First-principles data

crystal & symmetry & case & method & result & expt. \\
\hline
PaCuN2 & R-3m, #166 & - & r2SCAN+rVV10 & calculated VBM–CBM gap 1.75 eV & - \\
CoBiTe & P213, #198 & - & DFT-r2SCAN & E_f 0.00 eV per atom & - \\
silver tantalate & R-3c, #167 & - & HSE06 with spin-orbit coupling & difference between the direct and fundamental band gaps (HSE06+SOC) 0.01 eV; SOC-induced band gap narrowing (HSE06) 0.05 eV & - \\
FeCuRbF7 & Pc, #7 & element: Cu & PBEsol+U+V (U and V by linear response) & maximum atomic moment m_max within PBEsol+U+V 3.91 μB & - \\
Mn4Sb3As & P63/mmc, #194 & - & DFT-r2SCAN & volume 20.7 Å^3/atom & - \\
Cs2ScIO6 & Fm-3m & - & r2SCAN+rVV10 & decomposition energy (negative if stable) 213 meV atom⁻¹ & - \\
ZnFeCsAs2 & Pmma, #51 & - & DFT-r2SCAN & volume 25.0 Å^3/atom & - \\
protactinium pentoxide & Cmmm, #65 & - & DFT-r2SCAN & E_f -3.77 eV per atom & - \\
Ga3Ti5 & I4/mcm, #140 & compare: elements & RPBE & RPBE equilibrium volume 16.86 Å^3/atom; formation energy computed using the RPBE functional -0.410 eV per atom; maximum local magnetic moment (RPBE) 0.50 μB & Ga3Ti5 (P63/mcm): volume 16.55 Å³/atom (diffraction) \\
EuAg4Sb2 & R-3m & - & DFT-r2SCAN & maximum on-site magnetic moment 6.86 μB; saturation magnetisation μ_0M_s 0.51 T; magnitude of the spin polarisation P at the Fermi energy 45 %; energetic preference for ferromagnetism over the lowest-lying alternative ordering 7 meV per magnetic atom & saturation moment per atom 0.9857 μB (trigonal CaCu4P2-type, single crystal, in a saturating field, 2 K, VSM magnetisation) \\
Au3K2RbAs2 & R-3m, #166 & - & r2SCAN+rVV10 & E_f -0.56 eV per atom & - \\
tungsten tetrachloride & P21/c, #14 & - & r2SCAN+U+rVV10 & crystal density 4.55 g cm⁻³; decomposition energy (negative if stable) 65 meV atom⁻¹ & WCl4 (C2/m): density 4.62 g/cm³ (288 to 298 K) \\
Mg2LaH7 & P41212, #92 & - & DFT-HSE06 & calculated VBM–CBM gap 2.25 eV & - \\
Ni5Bi2O12 & C2/m, #12 & - & DFT-HSE06 & calculated direct band gap 1.65 eV & - \\
Cr2LiH6 & P42/mnm, #136 & - & DFT-r2SCAN & calculated VBM–CBM gap 0.38 eV & - \\
copper orthoborate & P-62m, #189 & - & DFT-r2SCAN & crystal density 2.94 g cm⁻³; decomposition energy (negative if stable) 141 meV atom⁻¹; E_coh per atom 5.20 eV per atom & - \\
Tl2OHCl & P21/m, #11 & - & r2SCAN+rVV10 & E_f -1.00 eV per atom & - \\
YLaSi4 & I-4m2, #119 & - & DFT-r2SCAN & shear modulus μ 33 GPa; elastic modulus (E) 87 GPa & - \\
LaAuSb & P63/mmc & - & DFT-r2SCAN & volume 27.2 Å^3/atom & volume 26.13 Å³/atom (295 K, diffraction) \\
NbTaLi2O4 & I-4m2, #119 & - & DFT-r2SCAN & crystal density 7.90 g cm⁻³; E_coh per atom 5.95 eV per atom; Fermi-level density of states 0.23 per eV per atom & - \\
Na2HgS2 & C2/m & - & r2SCAN+rVV10 & E_f -0.90 eV per atom & - \\
GaCu2S2Br & I-4m2, #119 & gap: HSE06, wavelength: 589, thickness: 500 & HSE06 (with PBE's spin-orbit coupling added) & calculated difference between the minimum direct and fundamental band gaps including spin–orbit coupling 0.00 eV & - \\
potassium tetrafluoroaurate & I4/mcm, #140 & - & DFT-r2SCAN & E_f -1.97 eV per atom & - \\
EuBeSi & P63/mmc & - & DFT-r2SCAN & crystal density 5.33 g cm⁻³; E_coh per atom 4.01 eV per atom; Fermi-level density of states 0.84 per eV per atom & - \\